Compound, Space group, Functional, Elastic constant C33 [GPa], Elastic constant C44 [GPa], Elastic constant C66 [GPa], experimental value
SrIn2As2, P6_3/mmc, r²SCANh, 98.4, 32.3, 35.9, -
rock-salt terbium mononitride, -, r²SCAN0, 360, 134, 134, -
spinel-type mercuric potassium cyanide, -, LAK, 26.0, 2.0, 2.0, -
fluorapatite (calcium fluoride phosphate), -, MS2, 186, 35.6, 51.2, "C33 180.5 GPa (fluorapatite, sonic velocity), C44 41.5 GPa (fluorapatite, single crystal, 298 K, natural crystal, ultrasonic pulse superposition), C66 49.5 GPa (fluorapatite, single crystal, 298 K, natural crystal, ultrasonic pulse superposition)"
Mg10Si3O14(OH)4, Pnn2, PBE0, 288, 89.7, 89.3, -
half-Heusler GdPdBi, -, rVV10, 116, 32.8, 32.8, -
cubic sodium chlorate, -, rVV10, 63.0, 13.5, 13.5, "C44 11.74 GPa (298 K, ultrasonic pulse superposition)"
post-perovskite calcium iridate, -, vdW-DF-cx, 350, 66.7, 75.4, -
lead bromofluoride (PbBrF), P4/nmm, r²SCANh, 33.3, 20.2, 29.9, -
1T-titanium diselenide, -, r²SCAN+D4, 34.1, 11.4, 45.4, "C33 39 GPa, C44 14.3 GPa, C66 39 GPa (trigonal, single crystal, inelastic neutron scattering)"
rock-salt niobium monocarbide, -, optB88-vdW, 659, 168, 168, "C44 150 GPa (rock salt, single crystal)"
monoclinic arsenic tritelluride, -, vdW-DF-cx, 53.9, 49.1, 19.4, -
B2 LaAg, -, optB86b-vdW, 67.5, 23.9, 23.9, "C44 20.9 GPa (270 K, elastic constant measurement)"
titanium silicocarbide MAX phase, -, B3LYP, 359, 147, 139, -
delafossite CoPdO2, R-3m, B3LYP, 586, 68.3, 106, -
cubic gallium antimonide, -, PBE, 72.4, 36.9, 36.9, "C44 43.22 GPa (zinc blende, single crystal, 296 K, ultrasound)"
chalcopyrite copper aluminum sulfide, -, PBEsol, 124, 49.8, 49.0, -
CaGeO3 perovskite, Pnma, RPBE, 271, 103, 121, -
CoPt3, Pm-3m, AM05, 361, 137, 137, "C44 102 GPa (L12 ordered (Cu3Au type), single crystal, 300 K, inelastic neutron scattering)"
Ta4AlC3, P6_3/mmc, AM05, 439, 155, 171, -
alpha-zirconium, -, HSEsol, 187, 45.6, 55.7, "C33 164.8 GPa (single crystal, ultrasonic), C44 32 GPa (hcp, single crystal, 298 K), C66 35.3 GPa (α, single crystal, 298 K)"
KNbO3, Pm-3m, rev-vdW-DF2, 404, 94.6, 94.6, "C44 90 GPa (cubic, high-temperature cubic phase)"
calcium hexaboride (CaB6), Pm-3m, BLYP, 418, 42.1, 42.1, -
Ni31Si12, P321, revPBE, 279, 58.1, 66.0, -